First-principles data

1. Y6Sb5Se in C2/m: HSE06 (remark: doubtful: it includes the strain energy of another functional's geometry) formation enthalpy -1.52 eV/atom
2. Au3In in Pm-3m, neutral In-on-Au antisite defect, gold-rich, 32 atoms/cell: PBEsol energy of formation 0.60 eV
3. LiBaP in P63/mmc, (11-20) surface plane, 4.5 Å thin film: vdW-DF3-opt2 ionization potential (IP) 2.27 eV
4. V3Ru5 in Pbam, Fe replacing vanadium (8-fold site), substituted fraction x = 1/12: PBEsol DOS within ~0.4 eV of EF 0.652 states/eV per atom, spin polarization near the Fermi level 3.00 %, net spin magnetization integrated over the cell 3.289 Bohr magnetons, highest spin moment of any atom 2.508 Bohr magnetons
5. V2GaC in P63/mmc, Ta replacing vanadium, Ta doping level: 25%: r²SCAN a-axis length 2.977 Å, lattice constant c 12.96 Å, doped-site bond distance d_avg, averaged over the 3 nearest neighbours 2.163 Å, change in average atomic volume 5.548 %
6. V3Mo in Cmcm, (110) surface plane, 9.8 Å thin film: r²SCAN surface formation energy 3.00 J/m²
7. Tl2Se5 in C2/m: BEEF-vdW electron effective mass 0.18 mₑ
8. Ag4Si in P-421c, (110) surface plane, 7.7 Å thin film: r²SCAN (remark: doubtful) DOS within ~0.2 eV of EF 0.226 states/eV per atom
9. Ti2Si in P-62m, (10-10) surface plane, 11.8 Å thin film: r²SCAN work function Φ 3.96 eV
10. wurtzite-stannite Cu2HgSiS4, Sn replacing Si, substituted fraction x = 1/4: HSE06 computed largest gap near EF 1.492 eV, computed HOMO-LUMO energy gap ΔEHL 1.492 eV
11. InGaS2Se in Cm: PBEsol computed largest gap near EF 0.266 eV, computed HOMO-LUMO energy gap ΔEHL 0.266 eV
12. Rh3CuAl4 in Pmmm, neutral missing Al atom (next to 8 Rh), calculated in a cell of 32 atoms: r²SCAN DOS within ~0.4 eV of EF 0.366 states/eV per atom
13. Cu2GaAlO4 in Pmma, neutral missing Ga atom, 32-atom cell, μi = μi(pure element): r²SCAN energy of formation 6.97 eV
14. Ta2VRu5 in Pbam, (100) surface plane, 13.3 Å thin film: r²SCAN work function Φ 4.06 eV
15. Ag2In2SiSe6 in Cc: r²SCAN a-axis length 12.81 Å, lattice constant b 7.534 Å, lattice constant c 12.75 Å [observed: a = 12.668, b = 7.457, c = 12.613 Å (on the paper's own axes)]
16. Ga3B2As5 in Imm2: r²SCAN a-axis length 3.728 Å, lattice constant b 18.65 Å, lattice constant c 5.392 Å
17. aluminum diboride (AlB2) in P6/mmm, (10-11) surface plane, 18.3 Å thin film: LDA work function Φ 4.56 eV
18. ramsdellite-type titanium dioxide, Sb replacing Ti, Sb doping level: 6.25%: r²SCAN a-axis length 9.475 Å, lattice constant b 2.976 Å, lattice constant c 4.890 Å, doped-site bond distance d_avg, averaged over the 6 nearest neighbours 1.993 Å, change in average atomic volume 1.372 %
19. V2CGe in R3m, neutral missing C atom, 28-atom cell, μi = μi(pure element): PBEsol energy of formation 1.91 eV
20. Cd4MnSe4Te in I-4, I replacing Te, substituted fraction x = 1/4: r²SCAN a-axis length 9.781 Å, lattice constant c 6.180 Å, doped-site bond distance d_avg, averaged over the 4 nearest neighbours 3.049 Å, change in average atomic volume 1.160 %
21. Ag3AsS4 in Pmn21, Re substituting for As, 1 in 4: DD-r2SCANH computed largest gap near EF 1.259 eV, computed HOMO-LUMO energy gap ΔEHL 1.259 eV, net spin magnetization integrated over the cell 2 Bohr magnetons, highest spin moment of any atom 1.024 Bohr magnetons
22. Ba2CaB2S6 in C2/m: HSE06 computed largest gap near EF 3.172 eV, computed HOMO-LUMO energy gap ΔEHL 3.172 eV
23. NbV3N5 in Cm: PBEsol average volume per atom 9.5 A^3/atom
24. InAl2NP2 in I-4m2: PBEsol mh* (harmonic average over directions) 0.184 mₑ, shear modulus (VRH average) 43.86 GPa, Hill-averaged Young's modulus 114.5 GPa, C11 176.7 GPa, C12 69.06 GPa